Simulation summary

Ta₂Mn₃Al (Cmmm) (-1.2% biaxial strain in the (001) plane) was studied in GGA-PBEsol, where its cell volume per atom equals 13.2 Å³/atom. Within r²SCAN, FeAg₈ (I4/mmm) is found to have a cell volume per atom of 16.9 Å³/atom. Within SevenNet-l3i5 (machine-learned potential), PbTi₂SnO₆ (Amm2) (-1% uniaxial strain along [100]) is found to have a cell volume per atom of 14.3 Å³/atom. GeBi₂S₄ (I4̄m2) was studied in GGA-PBEsol, where its cell volume per atom equals 24.0 Å³/atom. Cd₄Sn₃S₇ (Imm2) was studied in GGA-PBEsol, where its cell volume per atom equals 21.4 Å³/atom. Within TM, V₃Ta₂Al (P4/mmm) is found to have a cell volume per atom of 15.1 Å³/atom. Within PET-OMAD-S (machine-learned potential), Ge₂SiN₄ (I4̄2d) (-2% uniaxial strain along [001]) is found to have a cell volume per atom of 10.6 Å³/atom. MgHgPt3Si (R3m) was studied in r²SCAN, where its cell volume per atom equals 16.5 Å³/atom. C₁₂H₄I₄O₂S₄ (P1̄) was studied in rVV10, where its cell volume per atom equals 16.7 Å³/atom. When C12H4I4O2S4 (P-1) is measured, the volume is 17.76 Å³/atom (300 K, diffraction). Within rVV10, C18H12ClN3O3 (P-1) is found to have a cell volume per atom of 9.9 Å³/atom. Experiment gives it a volume of 10.51 Å³/atom (293 K, diffraction). TiW2Al5 (P4/mmm) was studied in EAM (force field), where its cell volume per atom equals 17.0 Å³/atom. Within PET-OMAD-S (machine-learned potential), Pb₂GeSe₄ (P2₁/m) is found to have a cell volume per atom of 26.8 Å³/atom. Within r²SCAN, Ba₄ZrTaRu₂O₁₂ (R3̄m) (+1% biaxial strain in the (0001) plane) is found to have a cell volume per atom of 14.5 Å³/atom. Within GGA-PBEsol, Al4ZrGeO10 (Amm2) is found to have a cell volume per atom of 10.6 Å³/atom. NiAgCu₆ (Pmm2) was studied in r²SCAN, where its cell volume per atom equals 12.1 Å³/atom. ordered Si₀.₅Sn₀.₅ (I4̄) was studied in PET-OMAD-S (machine-learned potential), where its cell volume per atom equals 26.5 Å³/atom. Ta2Se3 (P21/m) was studied in PET-OMAD-S (machine-learned potential), where its cell volume per atom equals 19.4 Å³/atom. Within r²SCAN, Sc₃N (R3̄c) is found to have a cell volume per atom of 18.2 Å³/atom. tetrataenite (FeNi) (at 4 GPa) was studied in SevenNet-0 (machine-learned potential), where its cell volume per atom equals 11.0 Å³/atom. Measurements on FeNi (P4/mmm) at ambient pressure find a volume of 11.49 Å³/atom (diffraction). Zr₈Zn₄InGa₃ (Immm) (-3% biaxial strain in the (010) plane) was studied in r²SCAN, where its cell volume per atom equals 18.5 Å³/atom. Within GGA-PBEsol, Nb₂Co₂SiGe (P4̄m2) (-1.2% uniaxial strain along [001]) is found to have a cell volume per atom of 14.6 Å³/atom. Within PET-MAD-S 1.6+D3(BJ) (machine-learned potential), Rb2I3BrF2 (Amm2) (Amm2 order with 0% unlike pairs) (remark: doubtful) is found to have a cell volume per atom of 33.1 Å³/atom. Within r²SCAN, ordered In₂.₅Ga₀.₅Te₄ (I4̄) (-3% uniaxial strain along [001]) is found to have a cell volume per atom of 32.9 Å³/atom. BaNiGe₂ (Cmcm) was studied in SevenNet-l3i5 (machine-learned potential), where its cell volume per atom equals 22.2 Å³/atom. C40 CrSi₂ (-2% uniaxial strain along [11-20]) was studied in SCAN+rVV10, where its cell volume per atom equals 11.4 Å³/atom. In the lab, unstrained CrSi2 (P6422) shows a volume of 12.02 Å³/atom (diffraction). PrCoSi (P4/nmm) was studied in PET-OMat-S (machine-learned potential) (remark: doubtful: it relaxed to a cell whose proportions differ from the given one's by over 8%), where its cell volume per atom equals 19.5 Å³/atom. Within DFT-LDA, Pt₇Al (Fm3̄m) is found to have a cell volume per atom of 14.6 Å³/atom. Within rVV10, CCl₂F₃I (Cmce) (-1.2% uniaxial strain along [001]) is found to have a cell volume per atom of 20.7 Å³/atom. MgAg2SnSe4 (I-42m) was studied in r²SCAN, where its cell volume per atom equals 27.4 Å³/atom. Y₂Ga₂Si₂N (I4/mmm) was studied in GGA-PBEsol, where its cell volume per atom equals 17.9 Å³/atom. TaAsP (P2/c) (-0.8% uniaxial strain along [010]) was studied in r2SCAN-L, where its cell volume per atom equals 17.1 Å³/atom. Within SevenNet-0 (machine-learned potential), YRhH₆ (R3̄m) (-2% uniaxial strain along [0001]) is found to have a cell volume per atom of 8.8 Å³/atom.